DFT results

With r²SCAN, we obtain for Cu3Au-type VIr3 a lattice parameter a of 3.809 Å. In experiments on VIr3 (Pm-3m), a = 3.81 Å (diffraction).
With r²SCAN, we obtain for AgCu2I2Br2 in Cmm2 a lattice parameter a of 8.041 Å, a lattice constant b of 8.277 Å, a unit-cell edge length c of 6.256 Å, a mass density of 5.173 g/cm3, a mean NN distance of 2.512 Å and an average distance d_avg from Ag to the 4 nearest atoms of 2.724 Å.
With r²SCAN+rVV10, we obtain for OsClBr3 in Cc a lattice parameter a of 7.223 Å, a lattice constant b of 14.33 Å and a unit-cell edge length c of 6.251 Å.
With r²SCAN, we obtain for Y substituting for Au in A15 Ta3Au in Pm-3n (1 in 8) a lattice parameter a of 5.237 Å, a ⟨d⟩ from the doped site to its 12 NNs of 2.984 Å and a ΔV/V (per-atom volumes) of 1.524 %.
With r²SCAN, we obtain for Si_Ga (5-fold site) in SrPtGa3 in C2/c (sublattice concentration 1/18) a lattice parameter a of 6.328 Å, a lattice constant b of 10.46 Å, a unit-cell edge length c of 6.045 Å, a ⟨d⟩ from the doped site to its 5 NNs of 2.568 Å and a ΔV/V (per-atom volumes) of -0.537 %.
Calculations on Sc2ZnAl3 in P63/mmc with r²SCAN yield a lattice parameter a of 5.344 Å and a unit-cell edge length c of 8.532 Å.
Calculations on Ga_In (10-fold site) in Ba4SrIn6 in P-6m2 (sublattice concentration 1/18) with r²SCAN yield a lattice parameter a of 6.322 Å, a unit-cell edge length c of 11.36 Å, a ⟨d⟩ from the doped site to its 10 NNs of 3.432 Å and a ΔV/V (per-atom volumes) of -0.987 %.
With r²SCAN, we obtain for Zr_Al in C16 Al2Cu (dopant: Zr, 25%) a lattice parameter a of 5.998 Å, a unit-cell edge length c of 5.240 Å, a ⟨d⟩ from the doped site to its 15 NNs of 3.026 Å and a ΔV/V (per-atom volumes) of 8.250 %.
With r²SCAN, we obtain for Bi_Si (site 1 of 4) in Ge3Si in P3m1 (sublattice concentration 1/12) a lattice parameter a of 3.989 Å, a unit-cell edge length c of 26.06 Å, a ⟨d⟩ from the doped site to its 4 NNs of 2.714 Å and a ΔV/V (per-atom volumes) of 1.841 %.
Calculations on As_N in Zr3GaN2 in P63/mmc (sublattice concentration 1/12) with r²SCAN yield a lattice parameter a of 3.287 Å, a unit-cell edge length c of 19.48 Å, a ⟨d⟩ from the doped site to its 6 NNs of 2.537 Å and a ΔV/V (per-atom volumes) of 3.255 %.
Calculations on Ag2IrBr6 in R-3 with r²SCAN+D3(BJ) yield a lattice parameter a of 6.844 Å, a unit-cell edge length c of 17.34 Å, a mass density of 6.285 g/cm3, a mean NN distance of 2.556 Å and an average distance d_avg from Ag to the 6 nearest atoms of 2.818 Å.
Calculations on I_S (4-fold site) in V3S4 in P63/m (sublattice concentration 1/16) with r²SCAN yield a lattice parameter a of 9.238 Å, a unit-cell edge length c of 3.247 Å, a ⟨d⟩ from the doped site to its 4 NNs of 2.745 Å and a ΔV/V (per-atom volumes) of 2.339 %.
With r²SCAN+D3(BJ), we obtain for In_Tl in SrTl2O2 in R-3m (sublattice concentration 1/14) a lattice parameter a of 3.597 Å, a unit-cell edge length c of 27.50 Å, a ⟨d⟩ from the doped site to its 3 NNs of 2.342 Å and a ΔV/V (per-atom volumes) of -0.618 %.
Calculations on Zr4N5 in C2/m with r²SCAN yield a lattice parameter a of 10.78 Å, a lattice constant b of 3.224 Å, a unit-cell edge length c of 8.120 Å, a mass density of 6.073 g/cm3, a mean NN distance of 2.157 Å and a lattice parameter β (conventional cell) of 122.6 deg.
With r²SCAN, we obtain for YSc2Pd4Zn in R-3m a lattice parameter a of 4.596 Å, a unit-cell edge length c of 23.62 Å, a mass density of 7.726 g/cm3, a mean NN distance of 2.686 Å and a shortest interatomic contact of 2.581 Å.
Calculations on Y substituting for Sn in L12 Pt3Sn in Pm-3m (1 in 8) with r²SCAN yield a lattice parameter a of 4.034 Å, a ⟨d⟩ from the doped site to its 12 NNs of 2.875 Å and a ΔV/V (per-atom volumes) of 0.655 %.
With HSE06, we obtain for Hf_Mg in wurtz-stannite MgCu2SiS4 (sublattice concentration 1/4) a lattice parameter a of 7.617 Å, a lattice constant b of 6.492 Å, a unit-cell edge length c of 6.173 Å, a ⟨d⟩ from the doped site to its 4 NNs of 2.471 Å and a ΔV/V (per-atom volumes) of 0.553 %.
Calculations on As_S in In2S2Te in I41md (sublattice concentration 1/12) with PBEsol yield a lattice parameter a of 7.505 Å, a unit-cell edge length c of 11.08 Å, a ⟨d⟩ from the doped site to its 3 NNs of 2.624 Å and a ΔV/V (per-atom volumes) of 0.260 %.
Calculations on S_P (site 4 of 4) in In3Al3P4As2 in P3m1 (sublattice concentration 1/12) with r²SCAN yield a lattice parameter a of 4.062 Å, a unit-cell edge length c of 20.08 Å, a ⟨d⟩ from the doped site to its 4 NNs of 2.557 Å and a ΔV/V (per-atom volumes) of 0.251 %.
With HSE06, we obtain for LaBS3 in P21/m a lattice parameter a of 5.377 Å, a lattice constant b of 6.155 Å, a unit-cell edge length c of 7.029 Å, a mass density of 3.715 g/cm3, a mean NN distance of 2.033 Å and a lattice parameter β (conventional cell) of 109.0 deg.
Calculations on In substituting for Ge (5-fold site) in CaPdPtGe2 in Cmme (1 in 12) with r²SCAN yield a lattice parameter a of 6.272 Å, a lattice constant b of 6.180 Å, a unit-cell edge length c of 9.886 Å, a ⟨d⟩ from the doped site to its 5 NNs of 2.686 Å and a ΔV/V (per-atom volumes) of 1.950 %.
With r²SCAN, we obtain for Sn_Bi in LaBiAl2O6 in R3 (sublattice concentration 1/4) a lattice parameter a of 5.364 Å, a unit-cell edge length c of 13.16 Å, a ⟨d⟩ from the doped site to its 6 NNs of 2.311 Å and a ΔV/V (per-atom volumes) of -0.216 %.
Calculations on Fe4PtNi3 in R3m with PBEsol yield a lattice parameter a of 2.561 Å, a unit-cell edge length c of 49.38 Å, a mass density of 10.56 g/cm3, a mean NN distance of 2.497 Å and a shortest interatomic contact of 2.459 Å.
Calculations on Mg4Ni2PdCu in C2/m with r²SCAN yield a lattice parameter a of 7.548 Å, a lattice constant b of 4.351 Å, a unit-cell edge length c of 7.557 Å, a mass density of 5.463 g/cm3, a mean NN distance of 2.656 Å and an average distance d_avg from Pd to the 8 nearest atoms of 2.672 Å.